r²SCAN gives the (331) surface plane of Heusler Rh2MnSn (#225) a vacuum work function of 4.3 eV.
r2SCAN+rVV10 gives LiBiO2(OH)2 (P21/c) a bulk modulus K of 85 GPa.
r²SCAN gives the (001) surface plane of Co3NiPt5 (#5) a vacuum work function of 5.2 eV.
r²SCAN gives HfSnN2 (R-3m) a formation energy of -0.7 eV/atom.
r²SCAN predicts that the (100) surface plane of KCuS (#62) has an E_vac − E_VBM of 3.2 eV.
r²SCAN gives the (111) surface plane of HfPdGe (#216) a surface formation energy of 1.9 J/m².
HSE gives NaTl4In5Se10 (#166) a calculated band gap of 0.7 eV.
r²SCAN gives Sc4Zr3N8 (R-3m) a bulk modulus K of 209 GPa.
r2SCAN+rVV10 predicts that RbKBeSiSe4 (#22) has a bulk modulus K of 20 GPa.
r2SCAN+rVV10 gives the (111) surface plane of LaIr2 (#227) a vacuum work function of 2.9 eV.
r2SCAN+rVV10 gives K3ScBr6 (#14) a crystal density of 3.23 g/cm³, a decomposition energy ΔEd (compound minus competing phases) of 12 meV/atom and a cohesion energy of 3.58 eV/atom.
r²SCAN gives the (0001) surface plane of Lu6Zr13N20 (#166) a vacuum work function of 7.2 eV.
HSE gives ordered Sc0.8In0.2N (#166) a calculated smallest valence-to-conduction band separation at the same k-point of 2.53 eV and a calculated Eg (with SOC) of 1.47 eV.
r²SCAN predicts that the (312) surface plane of Y2Pd (#140) has a vacuum work function of 2.9 eV.
As measured, TlInS2 (monoclinic layered, C2/c) has a smallest direct gap of 2.28 eV (300 K, optical measurements). r²SCAN gives TlSe-type TlInS2 a calculated smallest valence-to-conduction band separation at the same k-point of 1.24 eV.
r²SCAN gives AcMgSi (P4/nmm) a volume of 26 Å³ per atom.
r2SCAN+rVV10 predicts that the (010) surface of NaGaO2 (Pna21) has a surface formation energy of 1.4 J/m².
HSE gives Na3ScCl6 (#1) a calculated band gap of 5.0 eV.
B3LYP predicts that Pt7RhO15F (Pm) has a crystal density of 10.81 g/cm³.
r²SCAN gives Zr3SnN (#63) a crystal density of 7.35 g/cm³, a decomposition energy ΔEd (compound minus competing phases) of -8 meV/atom, a cohesion energy of 6.17 eV/atom and a DOS at EF of 0.39 per eV per atom.
GW (G0W0 from r2SCAN) predicts that fergusonite HoTaO4 (#15) (remark: 4f levels left out) has a calculated band gap of 6.4 eV.
r2SCAN+rVV10 predicts that the (10-1) surface plane of AgMo2(PO4)3 (#15) has a surface formation energy of 1.1 J/m².
r²SCAN gives the (10-11) surface of NaGe10MoTe8Se4 (P3m1) a surface formation energy of 0.3 J/m².
r2SCAN+D4 gives the (0001) surface of TaNb8C3P5SBr (R3m) a surface formation energy of 0.2 J/m².
r²SCAN gives the (22-1) surface plane of Cs3TiS3 (#12) (remark: perhaps lowered by a distortion) a surface formation energy of 0.2 J/m².
r²SCAN predicts that SrBe2N2 (P4/mbm) has a magnetic moment of 0.0 μB per atom.
r2SCAN+U predicts that MgWO4 (#65) has a magnetic moment of 0.0 μB per atom.
r²SCAN gives CaMgAlPN4 (Pc) a crystal density of 3.13 g/cm³, a decomposition energy ΔEd (compound minus competing phases) of 86 meV/atom and a cohesion energy of 4.98 eV/atom.
r²SCAN gives NiIn (#63) a bulk modulus K of 111 GPa.
r²SCAN gives SrLaAlO4 (#137) a bulk modulus K of 157 GPa.
G0W0 with spin-orbit coupling gives NbTeSeI2 (#2) a calculated band gap of 1.7 eV.
Experimentally, HgTe (F-43m) has an ionisation energy of 5.5 eV (photoelectric threshold). r2SCAN+rVV10 predicts that the (10-10) surface plane of cinnabar HgTe has an E_vac − E_VBM of 5.1 eV.